DFT results

GeSi4C5 [R3m] by PET-OMAD-S (machine-learned potential) (remark: without LO-TO splitting) → highest phonon wavenumber at q = 0 (without LO–TO splitting) 892 cm^-1
TaRu3 [Pm-3m] by r2SCAN → atomic volume 15 A^3/atom
TaNbO4 [Cmmm], pressure: 5 GPa by PBEsol → density of states N(E) averaged over approximately EF ± 0.2 eV 0.464 states/eV per atom
δ-titanium(III) nitride by PBE → atomic volume 10 A^3/atom [lab value: volume = 9.49 Å³/atom (diffraction)]
rock-salt zirconium(III) nitride, under uniaxial strain of +0.75% in the [001] direction by rev-vdW-DF2 → density of states N(E) averaged over approximately EF ± 0.2 eV 0.337 states/eV per atom, mean Fermi velocity ⟨vF⟩ 10.11 10⁵ m/s, strain-induced change in total energy 1.087 meV/atom, axial stress under uniaxial loading (tensile positive) 3.702 GPa
Mo5W3 [Im-3m] by AM05 (remark: doubtful: it includes the strain energy of another functional's geometry) → formation energy 0.0 eV per atom
AgCu2Al [Imm2] by PET-MAD-S 1.6 (machine-learned potential) → bulk modulus B0 120 GPa
Hg6S5Se [P3m1] by PBE → ρ_calc 7.210 g/cm3, mean nearest-neighbour distance 2.608 Å, a-axis length 4.276 Å, lattice constant c 20.98 Å, mean Hg-site bond distance (CN = 4) 2.621 Å
marcasite-type OsP2 [Pnnm] by PET-MAD-S 1.6+D3(BJ) (machine-learned potential) → Hill shear modulus 176.5 GPa, Hill Young's modulus EH 398.6 GPa, isotropic Poisson ratio (VRH) 0.129, polycrystalline longitudinal elastic wave velocity vl 6.553 km/s, S-wave velocity of the polycrystalline material 4.276 km/s, elastic-constant Debye temperature TD 572.7 K
HfSi3C2Ge2 [P3m1], pressure: 8 GPa by PBE → theoretical E_gap 0.0 eV
Zr2SnPtS8 [C2/m], -1.2% (100) biaxial strain by vdW-DF2 → theoretical E_gap 0.5 eV
Sr2HfSnO6 [Fm-3m] by PET-OMat-S (machine-learned potential) (remark: without LO-TO splitting) → highest phonon wavenumber at q = 0 (without LO–TO splitting) 813 cm^-1
Na6CSe [P-6m2] by r2SCAN → density of states N(E) averaged over approximately EF ± 0.2 eV 0.166 states/eV per atom
MgSnH3 [Cmcm] by RPBE → density of states N(E) averaged over approximately EF ± 0.2 eV 0.157 states/eV per atom
In2As4N3Sb3 [P3m1] by LDA → density of states N(E) averaged over approximately EF ± 0.4 eV 0.421 states/eV per atom
Cs2NaInI6 [P4/mmm] by PBEsol → atomic volume 43 A^3/atom
α-BiI [C2/m], +1.2% shear strain between [010] and [100] by r2SCAN+D3(BJ) → theoretical E_gap 0.9 eV [lab value: BiI (C2/m): band gap = 0.17 eV (roughly, a direct gap, at 80 K, by angle-resolved photoemission, on a single crystal)]
In3PAsSb [Cm], +1.5% (001) biaxial strain by PET-MAD-S 1.6 (machine-learned potential) → strain-induced change in total energy 3.369 meV/atom, direction-averaged in-plane stress σip (positive for tension) 1.199 GPa
Ga4TeSe2S [P3m1] by PBE+D3(BJ) → formation energy -0.5 eV per atom
germanium(II) telluride, 2D form, isotropic in-plane strain of +2% by WC → strain-induced change in total energy 6.792 meV/atom, avg. in-plane σ2D (tension > 0) 1.176 N/m
Sc3AlN4 [R-3m], +0.75% (10-10) biaxial strain by PET-MAD-S 1.6+D3(BJ) (machine-learned potential) → atomic volume 10 A^3/atom
BaAl2ZrO6 [P4/mmm] by r2SCAN → orientationally averaged effective hole mass (harmonic average) 1.823 m_0
TiTa2Nb2Ru5 [P4/mmm], pressure: 2.5 GPa by PBE → atomic volume 16 A^3/atom
Mo2SeTe3, 2D form, +1% uniaxial strain along the shortest lattice vector by HSE06 → theoretical E_gap 1.6 eV
NbMoO4 [C2/m] by PBEsol → atomic volume 11 A^3/atom
Zr2SSe3, 2D form by r2SCAN → mean nearest-neighbour distance 2.635 Å, thickness d from the bottommost to the topmost atom 3.359 Å, a-axis length 3.677 Å, unit cell dimension b 6.365 Å, mean Zr-site bond distance (CN = 6) 2.687 Å
ScIn2GaN4 [Cm], -1.5% (001) biaxial strain by PBEsol → average electron effective mass 0.15 m_0
TiSn3S4Te4 [C2/m], applied [100]–[010] shear of +3.6% by PBEsol → density of states N(E) averaged over approximately EF ± 0.4 eV 0.402 states/eV per atom, strain-induced change in total energy 2.339 meV/atom, tangential stress 0.773 GPa
MgCuO3 [R-3] by PBE → ρ_calc 4.459 g/cm3, mean nearest-neighbour distance 1.961 Å, a-axis length 5.065 Å, lattice constant c 13.66 Å, mean Cu-site bond distance (CN = 6) 1.946 Å
In2AsPO8 [C2] by PBEsol → average electron effective mass 0.67 m_0
PdNiAuZn [P42/mmc] by PET-OMat-S (machine-learned potential) (remark: doubtful: the cells may differ in a second way, such as a distortion that only some of them made, so their differences needn't come from the stated change) → ΔE vs. F-43m order -17.41 meV/atom
rock-salt potassium fluoride by PBE → Hill shear modulus 17.08 GPa, Hill Young's modulus EH 42.88 GPa, C11 59.82 GPa, C12 13.96 GPa, C44 14.00 GPa [lab value: shear modulus = 16 GPa, Young's modulus = 41 GPa, C11 = 65.6 GPa (single crystal, 300 K), C12 = 14.6 GPa (NaCl type, single crystal, 298 K), C44 = 12.5 GPa (rocksalt)]